First-principles data

| crystal | symmetry | case | method | remark | result | experiment |
|---|---|---|---|---|---|---|
| YMoPb | P4/nmm, no. 129 | on the lattice of YMoGe | HSE06 hybrid DFT | - | computed band gap 0.00 eV | - |
| MoRuCu | I4mm, no. 107 | - | PET-MAD-S 1.6 (machine-learned potential) | - | heat of formation 0.17 eV atom⁻¹ | - |
| WZ gallium(III) arsenide | - | -0.5% biaxial strain in the (11-20) plane | bond-order (force field) | - | total energy per atom referenced to zero strain 0.523 meV atom⁻¹; average in-plane stress (σ<sub>xx</sub> + σ<sub>yy</sub>)/2 (tensile > 0) -0.732 GPa | - |
| Pd<sub>2</sub>Ni<sub>4</sub>Zn<sub>5</sub>Cd | I4/mmm, no. 139 | - | HSE06 hybrid DFT | - | heat of formation -0.34 eV atom⁻¹ | - |
| Ti2ZrC3 | Immm | - | r2SCAN meta-GGA | - | intrinsic resistivity at 300 K 18.6 μΩ·cm | - |
| AgIn3Sb2Te2 | P-4m2 | +3% biaxial strain in the (001) plane | r2SCAN meta-GGA | without LO-TO splitting | highest Γ-point phonon frequency 171 cm-1 | - |
| Sr2Ag2Al | Immm | - | r2SCAN meta-GGA | - | wavenumber of the lowest-lying optical phonon at the Brillouin zone centre (negative if imaginary) 77.32 cm-1 | - |
| RbNa<sub>2</sub>H<sub>3</sub> | Immm, no. 71 | - | DFT-LDA | - | computed band gap 2.83 eV | - |
| MgZnSi<sub>2</sub>Sb<sub>4</sub> | I-4, no. 82 | - | DFT (PBEsol) | - | volume per atom 28.5 Å^3/atom | - |
| Cs<sub>2</sub>GeF<sub>4</sub>Br<sub>2</sub> | I4/mmm, no. 139 | - | r2SCAN meta-GGA | - | maximum zone-centre phonon frequency ω<sub>max</sub> of the modelled cell 584.5 cm-1 | - |
| CuScS<sub>2</sub> | I-42d, no. 122 | - | HSE06 hybrid DFT | - | computed band gap 2.19 eV | CuScS2 (P3m1): band gap 2.05 eV (powder, diffuse reflection spectroscopy) |
| AlIn3P4 | Pm-3m | - | r2SCAN meta-GGA | - | volume per atom 19.7 Å^3/atom | - |
| Ag<sub>2</sub>Al<sub>2</sub>Se<sub>3</sub>Te | C2, no. 5 | - | DFT (PBEsol) | - | bulk modulus 58 GPa | - |
| Mg2Cd3S5 | R3m | - | DFT-LDA | - | computed band gap 1.58 eV | - |
| LaGa<sub>2</sub>Cu<sub>3</sub>O<sub>6</sub> | C2/m, no. 12 | - | MACE-MPA-0+D3(BJ) (machine-learned potential) | - | Debye temperature from elastic wave velocities 375.9 K | - |
| titanium orthosilicate (TiSiO<sub>4</sub>) | I-4m2, no. 119 | - | PET-OMAD-S (machine-learned potential) | - | bulk modulus 112 GPa | - |
| Pb<sub>4</sub>ZnSSe<sub>4</sub> | R3m, no. 160 | - | HSE06 hybrid DFT | - | computed smallest direct gap 1.837 eV | - |
| NiCu<sub>2</sub>Al | P4/mmm, no. 123 | - | TM | - | mean density of states in a window of roughly ±0.2 eV centred on E<sub>F</sub> 0.465 states/eV per atom; average v<sub>F</sub> 5.535 10⁵ m/s | - |
| Cu<sub>2</sub>ZnSiSSe<sub>3</sub> | Cm, no. 8 | - | HSE06 hybrid DFT | - | computed smallest direct gap 1.782 eV | - |
| Sc<sub>2</sub>AlP | Cmcm, no. 63 | - | r2SCAN meta-GGA | - | mean density of states in a window of roughly ±0.2 eV centred on E<sub>F</sub> 0.365 states/eV per atom | - |
| Rh<sub>3</sub>Al | Pm-3m, no. 221 | on the lattice of Rh3Ga | vdW-DF2 | - | mean density of states in a window of roughly ±0.2 eV centred on E<sub>F</sub> 1.115 states/eV per atom; average v<sub>F</sub> 2.954 10⁵ m/s | - |
| HfV<sub>2</sub>C | Cmmm, no. 65 | - | r2SCAN meta-GGA | - | volume per atom 13.6 Å^3/atom | - |
| CaMgIn | P4/nmm, no. 129 | at 2 GPa | HSE06 hybrid DFT | without LO-TO splitting | highest Γ-point phonon frequency 247 cm-1 | - |
| ScNiF<sub>6</sub> | R-3, no. 148 | - | r2SCAN meta-GGA | - | largest atomic spin magnetic moment 2.259 μB | - |
| KLiO | I4/mmm, no. 139 | - | r2SCAN+rVV10 | - | heat of formation -1.50 eV atom⁻¹ | - |
| Cd<sub>8</sub>S<sub>3</sub>SeTe<sub>4</sub> | P3m1, no. 156 | - | DFT (PBEsol) | - | wavenumber of the lowest-lying optical phonon at the Brillouin zone centre (negative if imaginary) 15.41 cm-1; average lattice thermal conductivity at 300 K 3.113 W/mK; lattice thermal conductivity perpendicular to the c axis at 300 K 3.246 W/mK; c-axis κ<sub>lat</sub> at 300 K 2.847 W/mK; mean phonon thermal conductivity κ<sub>ph</sub> at 300 K, excluding phonon-isotope scattering 3.150 W/mK | - |
| ZrWFe<sub>2</sub> | P4/mmm, no. 123 | - | HSE06 hybrid DFT | doubtful | volume per atom 15.8 Å^3/atom | - |
| MoPt<sub>6</sub>Zn | P4/mmm, no. 123 | - | HSE06 hybrid DFT | without LO-TO splitting | highest Γ-point phonon frequency 212 cm-1 | - |
| strontium disilicide (SrSi<sub>2</sub>) | P6<sub>3</sub>mc, no. 186 | - | PET-MAD-S 1.6 (machine-learned potential) | - | bulk modulus 57 GPa | SrSi2 (SrSi2 type, P4332): bulk modulus 50.3 GPa |
| In<sub>2</sub>Al<sub>4</sub>P<sub>3</sub>As<sub>3</sub> | P3m1, no. 156 | - | DFT (PBEsol) | - | ε<sub>s</sub> 12.0 | - |
| PdNiP | P-62m, no. 189 | - | HSE12s | - | mean density of states in a window of roughly ±0.2 eV centred on E<sub>F</sub> 0.333 states/eV per atom | - |
| wurtzite boron nitride | - | +2.25% shear strain between [1-100] and [11-20] | r2SCAN meta-GGA | - | computed band gap 5.67 eV | unstrained BN (phase not stated): band gap 5.8 eV (298 K) |